Simulation summary

Ta2Ir5RuSi4 (I4/mmm); r2SCAN; ΔE_f: -0.62 eV/atom
Co3CuInSn (P3m1); SevenNet-l3i5 (machine-learned potential); stiffness matrix element C11: 232.8 GPa; stiffness matrix element C12: 130.9 GPa; stiffness matrix element C13: 93.71 GPa; stiffness matrix element C33: 251.4 GPa; stiffness matrix element C44: 22.27 GPa
LaLi3Al2 (P6/mmm), -0.5% strain applied along the [11-20] axis; SOGGA; volume per atom: 20.4 A^3/atom
layered perovskite Sr2Nb2O7 (Cmc21), -2% strain applied along the [100] axis; PBEsol; directionally averaged hole effective mass (harmonic mean): 1.923 m0; strain energy: 4.045 meV atom⁻¹; axial stress under uniaxial loading (tensile positive): -4.494 GPa
HfTiN2 (Pmmn); MS2; calculated energy gap: 0.00 eV
Ni4InSn2Sb (I4/mmm); LDA; volume per atom: 16.8 A^3/atom
CuGeBi2 (I-42d); MACE-MPA-0 (machine-learned potential); lowest optical-branch frequency at the BZ center (negative for an imaginary mode): 26.73 1/cm
Mo2Si3 (P-4c2); r2SCAN; ρ: 5.964 g/cm3; average nearest-neighbor distance ⟨d_NN⟩: 2.450 Å; cell parameter a: 5.758 Å; unit-cell parameter c: 9.276 Å; average Mo-site bond length (first coordination sphere): 2.589 Å
NbCr5Mo6 (Immm); PET-OMat-S (machine-learned potential); isotropic shear modulus μ (Hill approximation): 96.85 GPa; aggregate Young's modulus Y (VRH): 254.7 GPa; Poisson's ratio (Hill): 0.315; polycrystalline longitudinal elastic wave velocity v_l: 6.311 km/s; polycrystalline shear wave velocity: 3.281 km/s; elastic Debye temperature θ_D: 450.5 K
Mn2V3GaS8 (R-3m); HSE06 (remark: not the ground state; doubtful); calculated energy gap: 1.23 eV
Cu6Pd2Sn3Sb (Pmm2); vdW-DF-cx; DOS near E_F (about ±0.4 eV): 0.392 states/eV per atom
NpIr2Ge2 (I4/mmm); PBEsol; DOS near E_F (about ±0.2 eV): 1.877 states/eV per atom; spin polarisation near the Fermi level: 80.19 %; largest local spin magnetic moment μ_spin: 3.609 Bohr magnetons
A15 V3Au (Pm-3n), +1% strain applied along the [110] axis; r2SCAN; ρ: 10.19 g/cm3; average nearest-neighbor distance ⟨d_NN⟩: 2.493 Å; minimum first-shell coordination distance d_min of V: 2.419 Å; distance from V to its farthest first-shell neighbor: 2.996 Å; mean transverse strain ε_trans: -0.353 %
RuCoCu2Al2 (Fmm2); HSE06; ΔE_f: -0.07 eV/atom
Ba2PdCu3Ga4 (P-4m2); r2SCAN; ΔE_f: -0.36 eV/atom
Cs4BeAsP (R3m); r2SCAN; directionally averaged hole effective mass (harmonic mean): 1.305 m0
Se (C2221); HSE06+D3(BJ); calculated lowest direct band-gap energy E_dir: 2.059 eV; vs lab value: Se (P3221): smallest direct gap = 1.95 eV (at an unstated temperature)
Sc3CoCd (P63/mmc); mBEEF; DOS near E_F (about ±0.2 eV): 1.106 states/eV per atom
Ba6NiZn (P-31c); r2SCAN; DOS near E_F (about ±0.4 eV): 1.129 states/eV per atom; isotropic shear modulus μ (Hill approximation): 5.69 GPa; aggregate Young's modulus Y (VRH): 14.48 GPa; stiffness matrix element C11: 18.58 GPa; stiffness matrix element C12: 6.77 GPa; stiffness matrix element C13: 5.59 GPa
KNa2P (Pmmn); PBEsol (remark: without LO-TO splitting); highest phonon wavenumber at q = 0 (without LO–TO splitting): 230 1/cm
BaAgBiS3 (P21/m); MACE-MPA-0 (machine-learned potential) (remark: without LO-TO splitting); highest phonon wavenumber at q = 0 (without LO–TO splitting): 261 1/cm
Ti2SiMoC4 (P3m1); r2SCAN; ΔE_f: -0.11 eV/atom
PtAg3 (P63/mmc), unrelaxed symmetry: Cmcm; SOGGA; polycrystalline shear wave velocity: 1.663 km/s; elastic Debye temperature θ_D: 215.5 K
chalcopyrite MgSiP2 (I-42d), +1% strain applied along the [100] axis; MVS; strong-absorption onset (α = 10 μm⁻¹): 3.339 eV; optical reflectivity at a wavelength of 589 nm: 24.84 %; real refractive index (589 nm): 2.988; imaginary part of the refractive index at 589 nm: 0.001; real refractive index (193 nm): 1.947; imaginary part of the refractive index at 193 nm: 2.578